Compound; Space group; Case; Method; Remark; Result; experiment
Cd3HgTl4Cl4; I-42m; +1.2% isotropic strain within the (001) plane; PET-OMat-S (machine-learned potential); -; "elastic strain energy 0.773 meV atom⁻¹; mean biaxial stress (tension positive) 0.317 GPa"; -
ScFe; Pm-3m; -; HISS; without LO-TO splitting; maximum zone-center phonon frequency (no LO-TO splitting) 208 1/cm; -
Rh2PdAl; P4/mmm; -; PBEsol; -; heat of formation -0.46 eV/atom; -
LiAg3TiSe2S2; Cmm2; -; PBEsol+U; -; "average high-frequency dielectric constant 6.521; long-wavelength index of refraction (isotropic average) 2.554"; -
YSe2; C2/m; -; HSE06; -; highest Γ-point phonon frequency of the simulation cell 298.9 1/cm; -
Be3Zn2SeTe4; R3m; under uniaxial strain of -0.75% in the [11-20] direction; SG4; -; volume per atom 23.0 Å^3/atom; -
PtNiSe4; P2/m; at the lattice parameters of PtNiS4; PBEsol+DMFT; -; "largest paramagnetic-state d-shell local moment at long times 0.084 Bohr magnetons; largest instantaneous d-shell magnetic moment 0.961 Bohr magnetons; quasiparticle mass enhancement 1/Z 1.080"; -
zinc blende HgSe; -; -; PBEsol; -; volume per atom 29.0 Å^3/atom; volume 28.15 Å³/atom (diffraction)
GaAl2As3; Pmn21; -; vdW-DF3-opt2; doubtful: it includes the strain energy of another functional's geometry; heat of formation -0.46 eV/atom; -
CdBe6S7; R3m; -; r2SCAN+rVV10; -; computed electronic band gap 2.01 eV; -
Y2Co2RhSn; C2/m; -; PET-OMat-S (machine-learned potential); -; lowest optical phonon frequency at Γ (imaginary shown as negative) 35.87 1/cm; -
AgAlO2; P63/mmc; -0.75% isotropic strain within the (11-20) plane; r2SCAN+D3(BJ); without LO-TO splitting; maximum zone-center phonon frequency (no LO-TO splitting) 827 1/cm; unstrained AgAlO2 (3-layer polytype, R-3m): highest zone-centre phonon 711 cm⁻¹ (powder, Raman)